Formula	Space group	System	Theory	Remark	Result	experiment
InGaAlAs3	Pm	Pb substituting for Al (site 1 of 2), 1 in 4	AM05	doubtful: it includes the strain energy of another functional's geometry	ΔE_sub 1.55 eV	-
(10-10)-oriented wurtzite GaP surface	-	10.1 Å thick	PBE0@PBE	-	calculated E_g 2.86 eV	GaP (P63mc): band gap 2.19 eV (nanostructure, film, 10 K, photoluminescence excitation)
(11-20)-oriented Ga5PAs4 surface	R3m, #160	6.0 Å thick	PBE	-	surface energy per unit area 0.62 J/m²	-
MoWS3Se	P3m1	neutral Mo vacancy (next to 6 S), 36-atom cell	PBE+D3(BJ)	doubtful: the moment doesn't fit the electron count, so bands are partly filled on this k-mesh	net μ_spin per cell 1.361 Bohr magnetons; maximum local spin moment 0.140 Bohr magnetons	-
(0 1 0)-oriented ZrTaMo surface	Cmmm, #65	6.9 Å thick	RPBE	doubtful: it includes the strain energy of another functional's geometry	surface energy per unit area 1.71 J/m²	-
PdSe2	Pa-3	Cl substituting for Se, 6.25% Cl	PBE	-	a-axis lattice constant 6.260 Å; doped-site bond distance d_avg, averaged over the 4 nearest neighbours 2.749 Å; per-atom volume change ΔV/V_0 -0.424 %	-
NbMoN2	P-6m2, #187	-	PBE	doubtful	average DOS within approximately ±0.4 eV of the Fermi level 0.477 states/eV per atom	-
(0 1 0)-oriented Pb2ZrTiO6 surface	Amm2, #38	4.0 Å thick	PBE	-	calculated E_g 1.51 eV	-